DFT results

PBEsol predicts that Pb2FeNbO6 (space group P4/mmm, tetragonal) has a unit cell dimension a of 3.954 Å, a unit-cell edge length c of 7.909 Å, a density of 8.853 g/cm^3, an avg. NN distance rNN of 2.105 Å, a shortest Fe–X distance (X in the first shell) of 1.977 Å and a maximum first-shell bond length around iron of 1.981 Å. As measured, PbNb0.5Fe0.5O3 (alloy, rhombohedral perovskite, R3m) has a density of 8.47 g/cm³ (ceramic, 298 K, X-ray density, X-ray diffraction).
PBE gives NaCuSe (space group P4/nmm, tetragonal) (+0.8% biaxial strain in the (110) plane) a unit cell dimension a of 4.106 Å, a unit-cell edge length c of 6.953 Å, a density of 4.690 g/cm^3, an avg. NN distance rNN of 2.708 Å, a shortest Se–X distance (X in the first shell) of 2.567 Å and a maximum first-shell bond length around selenium of 2.567 Å. In experiments on unstrained NaCuSe (P4/nmm), a = 4.1, c = 6.82 Å (diffraction).
r2SCAN gives rocksalt NaCl (at 1 GPa) a unit cell dimension a of 5.525 Å, a density of 2.302 g/cm^3, an avg. NN distance rNN of 2.762 Å, a shortest Na–X distance (X in the first shell) of 2.762 Å, a maximum first-shell bond length around sodium of 2.762 Å and a ΔV/V0 of -3.248 %. When NaCl (halite, Fm-3m) at ambient pressure is measured, the density is 2.16 g/cm³ (298 K). When NaCl (rock salt, Fm-3m) at ambient pressure is measured, a = 5.638 Å.
PBE predicts that Pb2SnTiO6 (space group Pmm2) (-1.6% biaxial strain in the (001) plane) has a unit cell dimension a of 3.813 Å, a b-axis lattice constant of 7.623 Å, a unit-cell edge length c of 5.101 Å, a density of 7.582 g/cm^3, an avg. NN distance rNN of 2.036 Å and a shortest Ti–X distance (X in the first shell) of 1.742 Å.